First-principles data

Ba4SbTe2Cl (I4/mmm) was studied in SG4, where its volume equals 40.4 Å³ per atom.
RbCuSe (P6_3/mmc) was studied in LDA, where its volume equals 24.2 Å³ per atom.
Sc2GaAlN4 (I-4) (+3% strain applied along the [110] axis) was studied in r2SCAN, where its volume equals 12.6 Å³ per atom.
Within rSCAN, rock-salt yttrium monosulfide (Fm-3m) is found to have a volume of 21.0 Å³ per atom. In experiments on it, the volume is 20.65 Å³/atom (diffraction).
Within PBEsol, Cs4Se2TeS3 (Cc) (P1-type order, 38% pairs of dissimilar atoms) is found to have a volume of 35.4 Å³ per atom.
Within PBEsol, SrTaO3 (I4/mcm) (+1% uniaxial strain along [110]) is found to have a volume of 13.1 Å³ per atom.
Within LDA, B2 PdIn (+2.4% (110) biaxial strain) is found to have a volume of 17.2 Å³ per atom.
Within PET-OMat-S (machine-learned potential), Ta7VAu4 (I4mm) is found to have a volume of 17.6 Å³ per atom.
H4CuO2F2 (C2/m) was studied in r2SCAN+rVV10, where its volume equals 7.9 Å³ per atom.
Pt2NiAl3 (P-4m2) (at 4 GPa) was studied in EAM (force field), where its volume equals 15.7 Å³ per atom.
Within r2SCAN+D3(BJ), LiSbS2 (Pnma) (remark: doubtful: two programs disagree under rev-vdW-DF2) is found to have a volume of 21.6 Å³ per atom.
Ta4CrFe3 (P4/mmm) was studied in r2SCAN (remark: doubtful), where its volume equals 14.5 Å³ per atom.
Within MACE-MPA-0 (machine-learned potential), In2Ga2P3Sb (Cm) (-1.5% (010) biaxial strain) is found to have a volume of 25.5 Å³ per atom.
Hf2Ti2NbN5 (R-3m) was studied in HISS, where its volume equals 10.4 Å³ per atom.
Within r2SCAN+D4, C6Br6 (P2_1/c) is found to have a volume of 22.0 Å³ per atom.
Within r2SCAN+rVV10, C6H14Cl4CoSb2 (P21/c) is found to have a volume of 12.7 Å³ per atom.
Within PET-OMAD-S+D3(BJ) (machine-learned potential), In3Ga2P4As (I-4m2) (at 3 GPa) is found to have a volume of 22.2 Å³ per atom.
Within r2SCAN+D3(BJ), Ta3ReS8 (P-6m2) is found to have a volume of 19.1 Å³ per atom.
HgScAu (Cmcm) was studied in r2SCAN, where its volume equals 19.8 Å³ per atom.
URuGa5 (P4/mmm) was studied in PBEsol (remark: not the ground state), where its volume equals 17.5 Å³ per atom.
Within PBEsol, NiSn4 (P3121) is found to have a volume of 22.3 Å³ per atom.
CdHgZnTe3 (P3m1) was studied in MACE-MPA-0 (machine-learned potential), where its volume equals 34.4 Å³ per atom.
Within PBEsol, AgGe2As3 (Imm2) is found to have a volume of 23.7 Å³ per atom.
Within MACE-MPA-0 (machine-learned potential), BeAg2GeSe4 (Aem2) is found to have a volume of 24.0 Å³ per atom.